Simulation summary

| Formula | Space group | Case | Theory | Remark | Theoretical VBM–CBM gap [eV] | experiment |
|---|---|---|---|---|---|---|
| rhombohedral Nb3 S8 Sn1 | No. 160 | - | TPSS | - | 0.00 | - |
| BaMgGe | F-43m | - | HSEsol | - | 0.50 | - |
| epsilon-iron monosilicide | - | - | HSE06 | doubtful: the step to a band edge, which was taken from another method's bands, may not hold here | 1.43 | band gap 0.06 eV (electrical transport) |
| VOTe | Cmmm | on the lattice of TaOTe | PBE | - | 0.00 | - |
| monoclinic Pt1 S4 Sn1 | No. 10 | - | HSE06 | - | 1.74 | - |
| trigonal Mo3 N6 Ta1 W2 | No. 156 | (11-20) plane strained biaxially by +1.5%, remaining dimensions unchanged | rSCAN | - | 0.00 | - |
| monoclinic Bi2 Ni1 | No. 12 | (001) plane strained biaxially by -2.4%, remaining dimensions unchanged | PBE | - | 0.00 | - |
| TaNb2PO10 | P-4 | - | PBEsol | - | 2.86 | - |